Calculated properties

Ca3TiO5 (P4/mmm) by r2SCAN -> net magnetization 0.00 Bohr magnetons per atom
Mg<sub>4</sub>ZnS<sub>5</sub>(001) surface (No. 87) by r2SCAN+rVV10 -> surface energy per unit area 0.62 J/m2
Ta2NiRu (Cmcm), (112) surface by r2SCAN -> work function φ 4.11 eV
CsTi<sub>3</sub>GaSb<sub>4</sub> (No. 191) by r2SCAN+rVV10 -> ΔH<sub>f</sub> -0.42 eV per atom
CsHf<sub>12</sub>Sb<sub>4</sub>Te<sub>4</sub> (No. 65) by r2SCAN+rVV10 -> ρ<sub>calc</sub> 9.89 g/cm3, energy above the convex hull of competing phases 117 meV per atom, cohesive energy E<sub>c</sub> 5.44 eV per atom, DOS at E<sub>F</sub> 0.61 per eV per atom
LiInS<sub>2</sub> (No. 141) by DD-r2SCANH with spin-orbit coupling -> calculated E<sub>gap</sub> 2.19 eV [experiment: LiInS2 (orthorhombic wurtzite-type (beta-NaFeO2 type), Pna21): band gap 3.72 eV (single crystal, 80 K, optical absorption edge)]
Cs<sub>3</sub>Sc<sub>8</sub>Zr<sub>4</sub>O<sub>8</sub>N<sub>8</sub> (No. 143) by r2SCAN+rVV10 -> ρ<sub>calc</sub> 5.19 g/cm3, energy above the convex hull of competing phases 40 meV per atom, cohesive energy E<sub>c</sub> 6.56 eV per atom, DOS at E<sub>F</sub> 0.12 per eV per atom
Ba<sub>6</sub>Sb(BO<sub>3</sub>)<sub>3</sub> (No. 140) by HSE06 -> ρ<sub>calc</sub> 5.29 g/cm3, energy above the convex hull of competing phases 50 meV per atom
Hf<sub>3</sub>ZrSi<sub>2</sub> (No. 189) by r2SCAN -> ΔH<sub>f</sub> -0.75 eV per atom
Cu2NiSi (P4/nmm), (112) surface, no spin by r2SCAN -> work function φ 4.90 eV
Hf2Co2SbAs (I-42d) by r2SCAN -> G 91 GPa, Young's modulus 230 GPa
Mg<sub>8</sub>(IO<sub>3</sub>)(SO<sub>4</sub>)<sub>7</sub>F (No. 8) by r2SCAN0 -> calculated E<sub>gap</sub> 8.07 eV